Computed values

## HfTiC [R3m, no. 160]
DFT-LDA results
near-Fermi-level density of states (DOS, window half-width ≈ 0.2 eV): 0.545 states/eV per atom
average v_F: 3.371 10⁵ m/s

## Ga2InP3 [P3m1, no. 156]
PET-OMAD-S (machine-learned potential) results
B_0: 72 GPa

## TaGeSi [P4/nmm, no. 129], on the lattice of WGeSi
DFT (PBEsol) results
e-ph resistivity at 300 K (I ∥ ab): 7.718 micro-ohm cm
e-ph resistivity at 300 K (I ∥ c): 10.14 micro-ohm cm
electron-phonon interaction constant lambda: 0.244
electron mean free path at 300 K: 15.60 nm
expt.: unstrained TaGeSi (P6222): resistivity = 60 μΩ cm (298 K)

## Au [I4/mmm]
DFT (PBEsol) results
electrical resistivity at 300 K: 2.4 micro-ohm cm
expt.: Au (Fm-3m): resistivity = 2.35 μΩ cm (bulk)

## W2MoN3 [P-6m2, no. 187]
DFT (PBE) results
mean atomic volume: 10.4 Å^3/atom

## In2AlAs2Sb [I-4m2]
DFT (PBEsol) results
single-crystal elastic constant C44: 33.42 GPa
Poisson's ratio from the Hill-averaged bulk and shear moduli: 0.293
Vickers hardness (empirical model): 3.974 GPa
speed of sound (longitudinal, polycrystalline): 4.169 km s⁻¹
transverse elastic wave velocity in the polycrystal: 2.254 km s⁻¹
Debye temperature (elastic): 246.0 K

## wurtzite BP [P63mc], +2.4% biaxial strain in the (11-20) plane
SCAN results
mean atomic volume: 12.1 Å^3/atom
expt.: unstrained BP (F-43m): volume = 11.77 Å³/atom (diffraction)

## LaYO3 [P3m1]
DFT (PBEsol) results
remark: doubtful
directional harmonic mean hole mass ⟨1/m_h*⟩⁻¹: 1.121 m0

## TaNbC [P3m1, no. 156]
DFT-LDA results
enthalpy of formation: -0.58 eV atom⁻¹

## cubic antiperovskite potassium auride oxide
DFT (PBEsol) results
B_0: 21 GPa

## Ta2Mo3 [R-3m]
DFT (r2SCAN) results
enthalpy of formation: -0.18 eV atom⁻¹

## wurtzite silicon carbide
r2SCAN+rVV10 results
calculated VBM–CBM gap: 2.61 eV
expt.: band gap = 3.2 eV (2H)

## HfNbC2 [P-3m1, no. 164]
DFT (PBEsol) results
directionally averaged resistivity–mean free path product: 12.86 10⁻¹⁶ Ω m²
ρλ perpendicular to the c-axis: 11.43 10⁻¹⁶ Ω m²
ρ × λ parallel to the c axis: 17.13 10⁻¹⁶ Ω m²
Poisson's ratio from the Hill-averaged bulk and shear moduli: 0.248
speed of sound (longitudinal, polycrystalline): 6.786 km s⁻¹
transverse elastic wave velocity in the polycrystal: 3.926 km s⁻¹

## ordered Mg0.25Zn0.75Te [I-42m, no. 121]
PBE+D3(BJ) results
electron band mass: 0.11 m0

## tetragonal PbTiO3 [P4mm], at 10 GPa
DFT (PBEsol) results
cell parameter a: 3.850 Å
length of lattice vector c: 3.905 Å
density: 8.697 g cm⁻³
mean NN distance: 2.019 Å
shortest Pb–neighbor distance in the first coordination shell: 2.575 Å
longest Pb–neighbour distance in the first coordination sphere: 2.729 Å
expt.: PbTiO3 (P4mm) at ambient pressure: density = 7.94 g/cm³; PbTiO3 (tetragonal perovskite, P4mm) at ambient pressure: a = 3.902, c = 4.156 Å (single crystal, 298 K, neutron diffraction)

## Ir (iridium), +1.5% biaxial strain in the (001) plane
DFT (r2SCAN) results
mean atomic volume: 14.5 Å^3/atom
expt.: unstrained Ir (Fm-3m): volume = 14.15 Å³/atom (diffraction)